HSE06 run on Ga4Rh (001) (P-42_1c, #114), 9.7 Å film finished: E_vac − E_F = 4.42 eV
optB88-vdW run on AlSr6Zn5 (Cmmm, #65), Ba substitutional on Sr (Ba_Sr) (8-fold site), 16.7% Ba finished: electronic DOS in a window of about ±0.4 eV centered on the Fermi energy = 0.646 states/eV per atom
r2SCAN run on AlIrMgZr (110) (F-43m, #216), 9.0 Å film finished: γ_surf = 1.65 J/m^2
r2SCAN-L run on O6RuSr2Ta (Fm-3m, #225), Nb substitutional on Ta (Nb_Ta), 1 in 4 (remark: doubtful: it includes the strain energy of another functional's geometry) finished: substitutional energy = 0.45 eV
HSE06 run on Cd3S2Se (Fdd2, #43), Te substitutional on Se (Te_Se), 1 in 4 (remark: doubtful: it includes the strain energy of another functional's geometry) finished: substitutional energy = 0.50 eV
HSE06 run on Ti4AuZnC2 (P-6m2) finished: electronic DOS in a window of about ±0.4 eV centered on the Fermi energy = 0.470 states/eV per atom
r2SCAN run on H4PtSr (Immm, #71), Au substitutional on Pt (Au_Pt), 1 in 6 finished: a-axis lattice constant = 4.257 Å, b-axis length = 4.941 Å, c = 7.099 Å, average distance from the dopant site to its 4 nearest neighbors = 1.633 Å, relative change in volume per atom = 0.914 %
r2SCAN0 run on CdHgMg2Se4 (I-42m, #121), Au substitutional on Hg (Au_Hg), 1 in 4 finished: theoretical largest energy gap near the Fermi level = 1.397 eV, theoretical HOMO-LUMO energy gap ΔE_HL = 0.000 eV, largest atomic spin magnetic moment = 0.231 Bohr magnetons
HSE06 run on As2BaNiTi (I-4m2, #119) finished: effective mass of electrons = 0.29 m_0
r2SCAN+D3(BJ) run on Se2Te4Zr3 (P-3m1, #164), Bi substitutional on Zr (Bi_Zr) (next to 6 Te), 1 in 12 finished: a-axis lattice constant = 3.943 Å, c = 19.76 Å, average distance from the dopant site to its 6 nearest neighbors = 3.034 Å, relative change in volume per atom = 1.992 %
HSE06 run on CsH6Li2N3 (Cmcm, #63), P substitutional on N (P_N) (5-fold site), 1 in 12 finished: theoretical largest energy gap near the Fermi level = 3.542 eV, theoretical HOMO-LUMO energy gap ΔE_HL = 3.542 eV
PBEsol run on YRh2Sn (P4/mmm), neutral Y-on-Sn antisite, 32-atom cell finished: electronic DOS in a window of about ±0.4 eV centered on the Fermi energy = 0.491 states/eV per atom
r2SCAN run on Ti2CoPd (Cmmm) finished: a-axis lattice constant = 3.968 Å, b-axis length = 3.973 Å, c = 7.139 Å, mass per unit volume = 7.704 g/cm^3, mean NN distance = 2.614 Å, average distance from Co to its 12 nearest neighbors = 2.641 Å
N12 run on CoFe2Ge (F-43m, #216), Ru substitutional on Fe (Ru_Fe) (next to 4 Co and 4 Fe), 1 in 16 (remark: doubtful: it includes the strain energy of another functional's geometry) finished: substitutional energy = 1.19 eV
r2SCAN+D3(BJ) run on Zn2Mo3O8 (P63mc), As substituting for O (next to 2 Mo and 1 Zn), 1 in 16 (remark: doubtful: the cells may differ in a second way, such as a distortion that only some of them made, so their differences needn't come from the stated change) finished: theoretical largest energy gap near the Fermi level = 0.332 eV [expt.: undoped Zn2Mo3O8 (polar hexagonal A2Mo3O8 (kamiokite type), P63mc): band gap = 1.75 eV (single crystal, optical transmittance)]
r2SCAN run on AsSn (100) (I4mm, #107), 9.9 Å film finished: E_vac − E_F = 4.93 eV
HSEsol run on RbSbSr (100) (P4/nmm, #129), 5.6 Å film finished: theoretical minimum direct band gap = 1.279 eV
PET-MAD-S 1.6 (machine-learned potential) run on La2Pt3Sn (P6_3/mmc, #194), neutral Pt on the Sn site (Pt_Sn), 36-atom cell, from the pure elements finished: E_f = 0.00 eV
r2SCAN+SOC run on C4NbTaTi2 (Pmmm, #47), neutral Ti-site vacancy (V_Ti), 32-atom cell, from the pure elements (remark: doubtful: it includes the strain energy of another functional's geometry) finished: E_f = 6.54 eV
r2SCAN run on AgAl2Zr2 (P4/mbm, #127), neutral Ag on the Al site (Ag_Al), 40-atom cell finished: electronic DOS in a window of about ±0.4 eV centered on the Fermi energy = 0.479 states/eV per atom
r2SCAN run on AlC2GeMo4 (P-6m2, #187) finished: electronic DOS in a window of about ±0.4 eV centered on the Fermi energy = 0.565 states/eV per atom
LAK run on C7GeSi7Sn (Cm, #8), neutral Ge on the Si site (Ge_Si) (site 5 of 7), 48-atom cell, from the pure elements (remark: doubtful: it includes the strain energy of another functional's geometry) finished: E_f = 1.08 eV
r2SCAN run on Ir4Ru (110) (I4/m, #87), 8.5 Å film finished: γ_surf = 3.45 J/m^2
r2SCAN run on InSiO3 (P-31m), (11-20) surface, 9.5 Å film finished: theoretical minimum direct band gap = 2.955 eV